Compound	Space group	Case	Theory	Remark	Result	expt.
Al$_{3}$Cu$_{4}$(11$\bar{2}$0) surface	R3m, #160	d$_{slab}$ = 5.4 Å	DFT (r2SCAN)	-	work function 4.31 eV	-
H$_{2}$MnPO$_{5}$	P$\bar{1}$, #2	-	DFT-PBEsol	-	net spin moment of the cell 16 μB; largest spin moment on one atom 3.319 μB	-
SrAsH	R3m, #160	neutral missing As atom, 36-atom host supercell, chemical potentials taken from the elemental phases	MACE-MPA-0+D3(BJ) (machine-learned potential)	-	formation energy 1.43 eV	-
InCu$_{6}$Ag	P$\bar{6}$m2, #187	neutral C interstitial, supercell size: 24 atoms	DFT-PBEsol	-	density of states within about 0.4 eV of the Fermi level 0.278 states/eV per atom	-
BiNiZr	Cmcm, #63	isolated sheet, 2 monolayers	DFT (LDA)	-	density of states within about 0.2 eV of the Fermi level 0.603 states/eV per atom	-
ordered In$_{0.4}$Al$_{0.6}$P(11$\bar{2}$0) surface	R3m, #160	d$_{slab}$ = 4.0 Å	DFT (r2SCAN)	doubtful: it includes the strain energy of another functional's geometry	surface energy 0.69 J/m²	-
AuSrAs	P6$_{3}$/mmc, #194	As-site Se, 1 out of 8	DFT-PBEsol	-	substitution energy 0.08 eV	-
AgCu2PSe4	I-42m	(100) surface, 5.7 Å film	DFT-PBEsol	-	theoretical band gap 1.39 eV	-
NbScB$_{3}$(001) surface	Cmcm, #63	d$_{slab}$ = 10.9 Å	DFT-PBEsol	-	work function 3.83 eV	-
Sr$_{2}$SnO$_{4}$ (strontium orthostannate)	P4$_{2}$/ncm, #138	O-site H (site 3 of 3), 1 out of 16	DFT (r2SCAN)	-	lattice constant a 5.844 Å; lattice constant c 12.52 Å; mean distance from the doped site to its nearest neighbour 2.361 Å; change in volume per atom 2.612 %	-
Fe2Pt2PdMn2Ni	C2/m	-	DFT-PBEsol	-	volume 13.0 Å³ per atom	-
Ga$_{3}$IrSc$_{3}$	C2/m, #12	-	DFT (r2SCAN)	-	lattice constant a 10.14 Å; lattice constant b 3.995 Å; lattice constant c 13.69 Å	-
InZnHf$_{4}$C$_{2}$	P$\bar{6}$m2, #187	In-site Ge, 1 out of 4	SCAN+rVV10	doubtful: it includes the strain energy of another functional's geometry	substitution energy -0.18 eV	-
In$_{2}$Pt(101) surface	I4/mcm, #140	d$_{slab}$ = 8.5 Å	DFT-PBEsol	-	work function 4.40 eV	-
TlLaSeTe	R3m, #160	-	DFT (LDA)	-	theoretical smallest direct gap 1.977 eV	-
Mo$_{2}$TlO$_{2}$Cl$_{7}$	P$\bar{1}$, #2	neutral Tl on the Mo site (5-fold site), supercell size: 24 atoms	hybrid DFT (HSE06)	doubtful	theoretical widest gap near the Fermi level 1.029 eV	-
CdPb$_{4}$STe$_{4}$(11$\bar{2}$0) surface	R$\bar{3}$m, #166	d$_{slab}$ = 6.6 Å	hybrid DFT (HSE06)	-	surface energy 0.35 J/m²	-
AuRbS$_{2}$(101) surface	P4/mbm, #127	d$_{slab}$ = 14.5 Å	HSE12s	doubtful: it includes the strain energy of another functional's geometry	surface energy 0.53 J/m²	-
YNbO$_{4}$ (yttrium niobate)	P2/c, #13	(010)-oriented surface, d$_{slab}$ = 5.4 Å	BEEF-vdW	-	theoretical smallest direct gap 4.059 eV	bulk YNbO4 (monoclinic fergusonite, C2/c): band gap 4.55 eV (powder, UV-vis diffuse reflectance)
GaZnNb	P4/nmm, #129	-	hybrid DFT (HSE06)	-	theoretical band gap 0.00 eV	-
ordered Al$_{0.25}$Ga$_{0.75}$O	C2, #5	-	DFT (r2SCAN)	-	bulk modulus 108 GPa	-
HfSn2Se6	R-3	-	HSE06+D3	-	theoretical smallest direct gap 1.263 eV	-
Ta2V2GeSi	P4mm	Zr substituting for Ta (next to 4 Ge and 1 Si), 1 in 8	DFT-PBEsol	-	density of states within about 0.4 eV of the Fermi level 0.536 states/eV per atom	-
Li2WF6	P-31m	neutral F vacancy, 27-atom cell	DFT-PBEsol	-	density of states within about 0.4 eV of the Fermi level 0.903 states/eV per atom	-
Mg2ZnO3	I4/mmm	H substituting for O (next to 2 Mg and 4 Zn), 1 in 15	DFT (r2SCAN)	-	substitution energy 6.55 eV	-
K2SrPbGe2O7	P3	-	DFT-PBEsol	-	mean electronic relative permittivity 3.331; long-wavelength refractive index (mean over directions) 1.825; birefringence (extraordinary less ordinary index) -0.140	-
TcV(110) surface	Pm$\bar{3}$m, #221	d$_{slab}$ = 10.6 Å	v2-sregTM	-	work function 4.76 eV	-
Cu$_{4}$Ni$_{2}$Ca(101) surface	I4/mmm, #139	d$_{slab}$ = 11.3 Å	vdW-DF-cx	doubtful: it includes the strain energy of another functional's geometry	surface energy 2.10 J/m²	-
ordered Ta$_{0.1875}$Nb$_{0.8125}$	Amm2, #38	-	DFT (r2SCAN)	-	lattice constant a 6.606 Å; lattice constant b 9.342 Å; lattice constant c 9.348 Å	-
CuPtCo(100) surface	I4mm, #107	d$_{slab}$ = 5.3 Å	DFT-PBEsol	-	net magnetic moment 0.74 μB per atom	-
Zn$_{2}$Rh$_{3}$Zr(10$\bar{1}$0) surface	P$\bar{3}$m1, #164	d$_{slab}$ = 11.3 Å	DFT (r2SCAN)	-	mean distance to the nearest neighbour 2.578 Å; distance between the film's outermost nuclei 10.01 Å; shortest distance between two atoms 2.475 Å	-
Ga5As4Sb	I-4	-	GW (G0W0 from r²SCAN)	-	theoretical widest gap near the Fermi level 1.225 eV; theoretical gap between filled and empty levels 1.225 eV	-